Simulation summary

face-centered cubic hafnium by DFT-PBEsol → density of states within about 0.2 eV of the Fermi energy 1.425 states/eV per atom, avg. Fermi velocity vF 4.777 10⁵ m/s, direction-averaged Drude plasma frequency 6.595 eV, ρ × λ (directional average) 5.911 10⁻¹⁶ Ω m², total energy relative to the hexagonal close-packed (A3) phase 68.40 meV atom⁻¹
tetragonal KLiSe (P4/nmm, No. 129), +1.5% (110) biaxial strain, out-of-plane dimension fixed by mBJ → theoretical electronic band gap 4.37 eV
cubic ZnIn2 (Fm-3m, No. 225) by WC → lowest zone-center optical phonon frequency (negative if imaginary) 102.8 cm-1
hcp lanthanum (P63/mmc, No. 194) by DFT-PBEsol → density of states within about 0.2 eV of the Fermi energy 1.850 states/eV per atom, direction-averaged Drude plasma frequency 5.277 eV, intraband plasma energy for polarisation parallel to the basal plane 5.101 eV, bare c-axis plasma frequency ωp,c 5.612 eV, ρ × λ (directional average) 8.375 10⁻¹⁶ Ω m², (ρλ)_ab 9.016 10⁻¹⁶ Ω m²
hcp cadmium, pressure: 3 GPa by DFT-PBEsol → lowest zone-center optical phonon frequency (negative if imaginary) 48.15 cm-1
L12 scandium trialuminide (Pm-3m, No. 221) by DFT (LDA) → density of states within about 0.4 eV of the Fermi energy 0.316 states/eV per atom
Zr2Ag (I4/mmm), -0.75% biaxial strain in the (001) plane by LDA (VWN) → theoretical electronic band gap 0.00 eV
rhombohedral CdCS3 (R-3c, No. 167) by DFT-PBEsol → polycrystalline shear modulus in the Voigt-Reuss-Hill approximation 18.75 GPa, Young's modulus (Voigt–Reuss–Hill average) 50.47 GPa, elastic stiffness c11 102.5 GPa, elastic stiffness c12 52.67 GPa, elastic stiffness c13 40.68 GPa
tetragonal Cd2ZnSe3 (I-4m2, No. 119) by DFT-PBEsol → bulk modulus 56 GPa
NaN3 (R-3m) by SevenNet-0 (machine-learned potential) → bulk modulus 27 GPa [observed: NaN3 (C2/m): bulk modulus = 17.56 GPa (equation of state)]
BN (F-43m), at 6 GPa by DFT-PBEsol → length of lattice vector a 3.589 Å, mass density 3.565 g/cm^3, mean nearest-neighbour distance 1.554 Å, smallest first-neighbour distance of nitrogen 1.554 Å, longest center-to-vertex distance in the N coordination polyhedron 1.554 Å, ΔV/V -1.501 % [observed: BN (cubic (zincblende), F-43m) at ambient pressure: density = 3.5 g/cm³ (X-ray lattice constant); BN (zinc blende, F-43m): a = 3.615 Å (high-pressure form)]
cubic ZrCu2Zn (Fm-3m, No. 225) by DFT (LDA) → atomic volume 13.9 Å³/atom [observed: volume = 14.75 Å³/atom (diffraction)]
cubic Ca3PCl3, (001) plane strained biaxially by -3% by HSE06@PBE → theoretical electronic band gap 2.66 eV
RuTi2C2N (P-3m1), on the lattice of HfTi2C2N by DFT-PBE → density of states within about 0.2 eV of the Fermi energy 0.779 states/eV per atom
rhombohedral ZrSiC2 (R3m, No. 160), [0001] axis strained uniaxially by +2.25% by HSE06@PBE → theoretical electronic band gap 1.70 eV
tetragonal TiMoN (I41md, No. 109) by DFT-r2SCAN → bulk modulus 232 GPa
hexagonal HfNbN2 (P-6m2, No. 187) by DFT-r2SCAN → room-temperature resistivity 34.8 uOhm cm
ScTiN2 (P4/mmm) by DFT-PBE → density of states within about 0.4 eV of the Fermi energy 0.289 states/eV per atom, ΔE_mix vs. Fm-3m TiN and Fm-3m ScN 20.66 meV atom⁻¹
rhombohedral Ca2PI (R-3m, No. 166) by PET-OMAD-S (machine-learned potential) → bulk modulus 34 GPa
KYSe2 (R-3m) by DFT-PBEsol → bulk modulus 39 GPa
orthorhombic CuAl3 (Cmmm, No. 65) by PET-OMAD-S (machine-learned potential) → polycrystalline shear modulus in the Voigt-Reuss-Hill approximation 39.36 GPa, Young's modulus (Voigt–Reuss–Hill average) 103.2 GPa, Poisson's ratio (Voigt–Reuss–Hill average) 0.311, vL (polycrystal) 5.922 km s⁻¹, vt (polycrystal) 3.103 km s⁻¹, elastic-constant Debye temperature TD 422.1 K
tetragonal HfNb2N3 (I4/mmm, No. 139) by PET-OMat-S (machine-learned potential) → formation energy per atom -1.27 eV per atom
tetragonal GaBAs2 (P-4m2, No. 115), (001) plane strained biaxially by -1.2% by DFT-PBE → atomic volume 18.3 Å³/atom
cubic magnesium silicide, [111] axis strained uniaxially by +0.8% by DFT-PBEsol → polycrystalline shear modulus in the Voigt-Reuss-Hill approximation 43.94 GPa, Young's modulus (Voigt–Reuss–Hill average) 104.0 GPa, E_strain 0.430 meV atom⁻¹, σ_uniaxial (tensile > 0) 0.835 GPa, Poisson's ratio (Voigt–Reuss–Hill average) 0.184, vL (polycrystal) 7.522 km s⁻¹ [observed: unstrained Mg2Si (Fm-3m): shear modulus = 47.6 GPa (single crystal, isotropic average of measured single-crystal elastic constants), Poisson's ratio = 0.18; unstrained Mg2Si (antifluorite, Fm-3m): Young's modulus = 120 GPa]